DFT results

r2SCAN+SOC gives RbAgSeTe2 in C2/c a formation enthalpy of -0.5 eV/atom.

PBEsol predicts that Ga2SSe2 in Imm2 (remark: doubtful) has a direction-averaged hole mass m_h (harmonic mean) of 1.014 m₀.

MACE-MPA-0 (machine-learned potential) predicts that Cu2Ni3Sn2 in R-3m has a frequency of the lowest Γ-point optical mode (negative values denote imaginary frequencies) of 42.98 cm^-1.

SCAN predicts that Ru2IrNi2Al5 in P4mm (-3% uniaxial strain parallel to [100]) has a D(E) averaged from about 0.2 eV below to about 0.2 eV above E_F of 0.398 states/eV per atom.

HSE06 gives MgCd2Zn3S6 in Cm a formation enthalpy of -1.0 eV/atom.

WC gives Mg2Zn2STe3 in Pm a direction-averaged hole mass m_h (harmonic mean) of 0.295 m₀.

PBEsol gives KTlSn2Br6 in R3 a one-third of the trace of the high-frequency dielectric tensor of 5.586 and a static refractive index n(0) averaged over directions of 2.364.

HSE06 predicts that InAl3N2As2 in P3m1 (under 5 GPa) has a frequency of the lowest Γ-point optical mode (negative values denote imaginary frequencies) of 50.96 cm^-1.

PBEsol gives Nb2VCN2 in Cm a resistivity ρ at 300 K of 28 μΩ·cm.

PBEsol gives Ga6AlP5As2 in R3m a direction-averaged hole mass m_h (harmonic mean) of 0.216 m₀, a Voigt–Reuss–Hill shear modulus of 49.02 GPa, a VRH-averaged elastic modulus E of 122.2 GPa, a C11 of 154.0 GPa and a C12 of 47.62 GPa.

PBEsol+DMFT gives Ti3Ag5 in Amm2 a largest long-lived d-shell local moment in the paramagnetic state of 1.101 μB, a maximum short-time (τ = 0) d-shell moment of 1.915 μB and a mass enhancement m*/m of 1.927.

r2SCAN gives RbNa2TaSe4 in I-42m (under 2 GPa) a volume change of -8.391 %.

GFN1-xTB (tight binding) gives B2NP in I-42d a volume per atom of 9 Å³/atom.

HSE06 gives MgHf3P4 in Pm-3m a theoretical band gap E_g of 0.0 eV.

PBEsol predicts that Sc2AlN3 in C2/m (remark: without LO-TO splitting) has a highest-frequency Γ mode without LO–TO splitting of 737 cm^-1.

r2SCAN gives YAgSe2 in C2/m (+1% biaxial strain in the (010) plane, other dimensions held) a static relative permittivity of 14.

DD-r2SCANH predicts that Na3Br2Cl in Cmcm has a theoretical band gap E_g of 7.6 eV.

PET-OMAD-S (machine-learned potential) predicts that In2Al3Sb5 in R3m has a frequency of the lowest Γ-point optical mode (negative values denote imaginary frequencies) of 28.90 cm^-1.

LDA predicts that Mg2SeTe in P3m1 (under 3 GPa) has a theoretical band gap E_g of 1.8 eV.

r2SCAN gives BaPbF6 (barium hexafluoroplumbate) in R-3 an a-axis length of 7.448 angstrom, a cell length c of 7.518 angstrom, a D_calc of 6.324 g/cc, an average distance from each atom to its closest neighbor of 2.169 angstrom, a shortest Ba–neighbor distance in the first coordination shell of 2.803 angstrom and a longest center-to-vertex distance in the Ba coordination polyhedron of 2.908 angstrom.

MS2 predicts that TaIrTiAl in F-43m (remark: not the ground state) has a volume per atom of 15 Å³/atom.

PET-OMAD-S (machine-learned potential) gives Nb5WC3N3 in P3m1 a frequency of the lowest Γ-point optical mode (negative values denote imaginary frequencies) of 75.12 cm^-1.

PBEsol gives TaNbCu3Ti3 in P4mm a frequency of the lowest Γ-point optical mode (negative values denote imaginary frequencies) of 98.20 cm^-1.

PBEsol gives BaCu4As2 in Cmmm (under 20 GPa) a frequency of the lowest Γ-point optical mode (negative values denote imaginary frequencies) of 51.55 cm^-1.

DD-r2SCANH predicts that ZnCd4S2Se3 in R3m (biaxially strained by -2% in the (0001) plane) has a theoretical band gap E_g of 1.9 eV.

Measurements on unstrained Ni2B (I4/mcm) find a volume of 8.82 Å³/atom (diffraction). HSE06 predicts that Ni2B in I4/mcm (+1% biaxial strain in the (001) plane) has a volume per atom of 9 Å³/atom.

r2SCAN gives ZrPd2Mg in P6_3/mmc a D(E) averaged from about 0.2 eV below to about 0.2 eV above E_F of 0.604 states/eV per atom.

PET-OMat-S (machine-learned potential) gives Ru3Al5 in P-6m2 a Voigt–Reuss–Hill shear modulus of 34.82 GPa, a VRH-averaged elastic modulus E of 96.76 GPa, a C11 of 231.2 GPa, a C12 of 96.68 GPa, a C13 of 96.68 GPa and a C33 of 275.6 GPa.

SG4 predicts that MgPt6Zn in Fm-3m has a formation enthalpy of -0.4 eV/atom.

HSE06 predicts that MgHgGe2As4 in I-4 (+1.2% uniaxial strain parallel to [001]) has a theoretical E_g (direct) of 0.646 eV, a ΔE vs. the undeformed cell of 0.568 meV atom⁻¹ and a uniaxial stress (+ tensile, − compressive) of 0.614 GPa.

MACE-MPA-0 (machine-learned potential) gives Ti2PdNi3Al2 in P-4m2 (remark: without LO-TO splitting) a highest-frequency Γ mode without LO–TO splitting of 295 cm^-1.

optPBE-vdW predicts that In3Al in Cmmm (remark: doubtful) has a Fermi-surface average of v_F of 11.78 10⁵ m/s.